First-principles data

compound; symmetry; theory; remark; result; measured
tetragonal TmAu2; I4/mmm, no. 139; HSE06+D3; -; volume 19.0 Å3/atom; volume = 19.69 Å³/atom (diffraction)
hcp Zn; P6_3/mmc, no. 194; r²SCAN+D3; without LO-TO splitting; ω_max(Γ) 169 cm⁻¹; highest zone-centre phonon = 4.57 THz (hcp, 80 K, Γ3+ mode)
tetragonal LiLuF4; I4_1/a, no. 88; PBEsol; -; "orientation-averaged shear modulus G 34.3 GPa; polycrystalline Young's modulus E 91.1 GPa; aggregate Poisson's ratio 0.329; second-order elastic constant C11 132 GPa; second-order elastic constant C12 56.0 GPa; second-order elastic constant C13 65.0 GPa"; -
orthorhombic ZnSiN2; Pna2_1, no. 33; r²SCAN+D3; -; enthalpy of formation -1.02 eV per atom; -
wurtzite CdS; -; revPBE; -; maximum phonon frequency at Γ with the non-analytical term correction 272 cm⁻¹; zone-centre LO phonon = 305 cm⁻¹ (wurtzite, A1, approximate)
cubic TmPt2; Fd-3m, no. 227; RPBE; -; enthalpy of formation -1.09 eV per atom; -
langasite-type Sr3Ga3TaSi2O14; -; r²SCAN+rVV10; -; energy of cohesion 6.14 eV per atom; -
calcite CaCO3; -; r²SCAN+D3; of the electrons alone, at long wavelengths; "real part of the refractive index 1.62; Δn 0.172"; refractive index = 1.58 (powder, pigment average, visible), size of the birefringence = 0.17 (calcite, visible)
cubic CaB6; Pm-3m, no. 221; vdW-DF2; -; "second-order elastic constant C33 420 GPa; second-order elastic constant C44 43.7 GPa; second-order elastic constant C66 43.7 GPa"; -
AlVTe2O8; P21/c; r²SCAN0; -; "unit-cell edge length a 8.002 Å; b lattice parameter 4.796 Å; unit cell dimension c 17.568 Å; lattice parameter β 112.68 deg"; a = 7.935 Å (298 K, X-ray diffraction, on the paper's own axes)
Zr2SnC MAX phase; P6_3/mmc, no. 194; optB86b-vdW; -; enthalpy of formation -0.88 eV per atom; -
rock-salt KBr; Fm-3m, no. 225; LAK; -; "orientation-averaged shear modulus G 9.75 GPa; polycrystalline Young's modulus E 25.1 GPa; aggregate Poisson's ratio 0.286; second-order elastic constant C11 48.0 GPa; second-order elastic constant C12 5.3 GPa; second-order elastic constant C13 5.3 GPa"; shear modulus = 7.2 GPa (rocksalt), Young's modulus = 27 GPa, Poisson's ratio = 0.272 (rock salt, 293 K, Hill average of single-crystal constants, resonance), C11 = 35 GPa (NaCl type, single crystal), C12 = 5.8 GPa (cubic, single crystal, 298 K)